- Si0.061Sn0.939Se2 (space group P-3m1, no. 164), chemically disordered alloy: r²SCAN+rVV10 atomic volume 26.1 Å3/atom
- Sr2CuSi (space group R3m, no. 160): r²SCAN+rVV10 atomic volume 31.4 Å3/atom
- Ti6N5 (space group C2/m): DFT (r2SCAN) atomic volume 10.3 Å3/atom
- Ba5Bi2O10 (space group Cc, no. 9): DFT (r2SCAN) atomic volume 18.5 Å3/atom
- Fe2RhSe4 (space group C2/m, no. 12): r²SCAN+rVV10 atomic volume 19.4 Å3/atom
- W0.75Cr0.25Te2 (space group P63/mmc), random alloy: r²SCAN+rVV10 atomic volume 25.9 Å3/atom
- SnAsTe3 (space group R3m, no. 160): r²SCAN+rVV10 atomic volume 29.9 Å3/atom
- filled skutterudite YRu4P12: DFT (r2SCAN) atomic volume 15.3 Å3/atom
- Mg3CdTe4 (space group P-4m2, no. 115): r²SCAN+rVV10 atomic volume 33.7 Å3/atom
- TaTcS4 (space group Pm, no. 6): r²SCAN+rVV10 atomic volume 18.3 Å3/atom
- LuNi0.875V0.125O3 (space group Pnma, no. 62), chemically disordered alloy: r²SCAN+U atomic volume 10.5 Å3/atom
- Bi3P (space group R3m): r²SCAN+rVV10 atomic volume 30.4 Å3/atom
- Ba0.75Sr0.25Cu2Ga (space group R-3m, no. 166), chemically disordered alloy: DFT (r2SCAN) atomic volume 22.1 Å3/atom
- ScGa0.5Ge0.5 (space group Cmcm, no. 63), chemically disordered alloy: DFT (r2SCAN) atomic volume 19.5 Å3/atom
- Sc0.9Y0.1VO4 (space group I41/a, no. 88), chemically disordered alloy: DFT (r2SCAN) atomic volume 10.6 Å3/atom
- MgHg4Te5 (space group I-4m2, no. 119): r²SCAN+rVV10 atomic volume 34.5 Å3/atom
- CoSn1.5Ta0.5 (space group I4/mcm), random alloy: DFT (r2SCAN) atomic volume 17.2 Å3/atom
- La1.792In0.208O3 (space group Ia-3, no. 206), chemically disordered alloy: DFT (r2SCAN) atomic volume 17.8 Å3/atom
- Mn2FeWO6 (space group P1, no. 1): r²SCAN+U atomic volume 11.3 Å3/atom
- Bi0.375Sc0.625VO4 (space group I41/amd, no. 141), chemically disordered alloy: DFT (r2SCAN) atomic volume 12.7 Å3/atom
- Zn0.625Be0.375SiN2 (space group Pna21, no. 33), chemically disordered alloy: DFT (r2SCAN) atomic volume 9.6 Å3/atom
- CuGeO3 (space group P21/c): DFT (r2SCAN) atomic volume 10.2 Å3/atom; vs observed: CuGeO3 (Pmma): volume 11.95 Å³/atom (diffraction)
- Nb7B4C4 (space group Immm, no. 71): DFT (r2SCAN) atomic volume 10.9 Å3/atom; vs observed: volume 10.91 Å³/atom (diffraction)
- Fe0.5Sc0.5F3 (space group R-3c), random alloy: r²SCAN+U atomic volume 14.1 Å3/atom
- Bi1.75Gd0.25Sn2O7 (space group Fd-3m, no. 227), chemically disordered alloy: DFT (r2SCAN) (remark: The cell didn't keep the structure that is given, since the atoms of one kind of site moved 0.34 Å together, so its values are those of a distorted form) atomic volume 13.9 Å3/atom
- Zr3.75Sc1.25Sn3 (space group P63/mcm, no. 193), chemically disordered alloy: DFT (r2SCAN) atomic volume 22.9 Å3/atom
- WTeSe (space group P63/mmc, no. 194), chemically disordered alloy: r²SCAN+rVV10 atomic volume 23.4 Å3/atom
- ScLuO3 (space group Ia-3, no. 206), chemically disordered alloy: DFT (r2SCAN) atomic volume 12.9 Å3/atom
- Zr0.514Hf0.486S2 (space group P-3m1, no. 164), chemically disordered alloy: r²SCAN+rVV10 atomic volume 22.6 Å3/atom
- Fe0.25V1.75O3 (space group C2/c, no. 15), chemically disordered alloy: r²SCAN+U atomic volume 10.2 Å3/atom
- Gd2ZrO5 (space group Cmcm): DFT (r2SCAN) atomic volume 16.2 Å3/atom
- GaVSe3 (space group P21/m): r²SCAN+rVV10 atomic volume 23.1 Å3/atom